We ran DFT (PBEsol) on Zn3Se2Te in No. 156 and found that its Debye characteristic temperature from elastic data is 253.1 K.

We ran optB86b-vdW on Al6As5N in No. 157 and found that its calculated VBM–CBM gap is 0.82 eV.

When ScInAlN3 in No. 156 (+2% equibiaxial strain in (0001)) is calculated with r²SCAN+rVV10, the atomic volume is 11.1 A^3/atom.

We ran DFT (r2SCAN) on CsLiZrF6 in P312 and found that its density ρ is 3.417 g/cm³, its average nearest-neighbor distance ⟨d_NN⟩ is 2.130 angstrom, its a-axis lattice constant is 5.451 angstrom, its unit cell dimension c is 6.517 angstrom and its Zr-site bond length averaged over the 6 nearest neighbours is 2.016 angstrom.

We ran DFT (PBEsol) on CSi3 in No. 156 and found that its atomic volume is 14.5 A^3/atom.

When NbSi3C3Sn in Pm is calculated with DFT (PBEsol), the E_f is 0.42 eV atom⁻¹.

We ran HISS on MoNi in No. 123 and found that its bulk modulus K is 278 GPa.

We ran DFT (PBEsol) on Ba2GaSbO6 in Fm-3m (remark: without LO-TO splitting) and found that its highest optical phonon frequency at Γ is 719 1/cm.

We ran DFT (PBEsol) on Ca2MgAl2Se6 in P1 and found that its ε(0) is 8.7.

We ran GW (G₀W₀@HSE06) on B20 RuGe in P213 (+2% uniaxial strain along [111]) (remark: doubtful) and found that its calculated minimum direct band gap is 0.590 eV. In the lab, unstrained RuGe (B20 cubic, P213) shows a band gap of 0.15 eV (ceramic, electrical resistivity).

We ran hybrid DFT (HSE06) on Mg3VO4 in No. 13 and found that its E_f is -2.72 eV atom⁻¹.

When ordered LiMg0.5Hg0.5Sb in No. 115 is calculated with PET-OMAD-S (machine-learned potential), the shear modulus (VRH average) is 19.78 GPa, the E_VRH is 50.55 GPa, the elastic stiffness coefficient c11 is 68.16 GPa, the elastic stiffness coefficient c12 is 19.03 GPa, the elastic stiffness coefficient c13 is 27.37 GPa and the elastic stiffness coefficient c33 is 57.60 GPa.

We ran DFT (PBEsol) on SrNiGe2 in No. 166 and found that its ρ_0λ within the basal plane is 13.78 10⁻¹⁶ Ω m² and its (ρλ)_c is 26.59 10⁻¹⁶ Ω m².

When SiC in Imm2 (-0.8% biaxial strain in the (100) plane) is calculated with evGW0@r²SCAN, the calculated VBM–CBM gap is 1.28 eV. When unstrained SiC (hexagonal, P63mc) is measured, the band gap is 2.99 eV (indirect).

When RbNa2CuO2 in No. 107 is calculated with DFT (PBEsol), the frequency of the lowest Γ-point optical mode (negative values denote imaginary frequencies) is 68.04 1/cm, the one-third of the trace of the high-frequency dielectric tensor is 3.498, the directionally averaged lattice thermal conductivity κ_L at 300 K is 1.351 W m⁻¹ K⁻¹, the basal-plane (⊥ c) lattice thermal conductivity at T = 300 K is 1.552 W m⁻¹ K⁻¹, the κ_ph ∥ c at 300 K is 0.951 W m⁻¹ K⁻¹ and the mean κ_lat of the monoisotopic crystal at T = 300 K is 1.353 W m⁻¹ K⁻¹.

We ran DFT (PBEsol) on Pt2Fe7 in P-31m (remark: doubtful: the cell is unstable against strain in DFT) and found that its elastic stiffness coefficient c11 is 234.4 GPa, its elastic stiffness coefficient c12 is 165.0 GPa, its elastic stiffness coefficient c13 is 197.0 GPa, its elastic stiffness coefficient c33 is 280.3 GPa and its elastic stiffness coefficient c44 is -283.0 GPa.

We ran r²SCAN+D3(BJ) on Ag2NaAsSe4 in No. 82 and found that its calculated VBM–CBM gap is 0.63 eV.

When Ruddlesden-Popper Sr2TiO4 in I4/mmm (+1% biaxial strain in the (110) plane) is calculated with hybrid DFT (HSE06), the atomic volume is 13.7 A^3/atom. In the lab, unstrained Sr2TiO4 (I4/mmm) shows a volume of 13.58 Å³/atom (diffraction).

We ran SevenNet-0 (machine-learned potential) on ordered Cd0.75Zn0.25S0.75Te0.25 in No. 6 and found that its E_f is -0.61 eV atom⁻¹.

We ran non-SCC DFTB (tight binding) on cubic boron nitride (uniaxially strained by -1.5% along [111]) and found that its strain energy E_s is 3.205 meV per atom and its σ (uniaxial, tension positive) is -11.10 GPa.

When SiGeN2O in No. 1 is calculated with DFT (LDA) (remark: doubtful: it includes the strain energy of another functional's geometry), the E_f is -1.31 eV atom⁻¹.

We ran DFT (r2SCAN) on K2CaMgP2 in No. 115 and found that its frequency of the lowest Γ-point optical mode (negative values denote imaginary frequencies) is 83.82 1/cm, its directionally averaged lattice thermal conductivity κ_L at 300 K is 2.005 W m⁻¹ K⁻¹, its basal-plane (⊥ c) lattice thermal conductivity at T = 300 K is 2.255 W m⁻¹ K⁻¹, its κ_ph ∥ c at 300 K is 1.505 W m⁻¹ K⁻¹ and its mean κ_lat of the monoisotopic crystal at T = 300 K is 2.017 W m⁻¹ K⁻¹.

When ordered Sn0.125Si0.875 in No. 115 is calculated with DFT (r2SCAN) (remark: without LO-TO splitting), the highest optical phonon frequency at Γ is 494 1/cm.

When ordered SrMg0.5Zn0.5 in No. 123 ([100], [001] shear strain component = +1.12%) is calculated with hybrid DFT (HSE06), the N(E) within ~0.2 eV of E_F is 0.680 states/eV per atom, the average Fermi velocity is 4.298 10⁵ m/s, the strain energy E_s is 0.288 meV per atom and the shear stress is 0.244 GPa.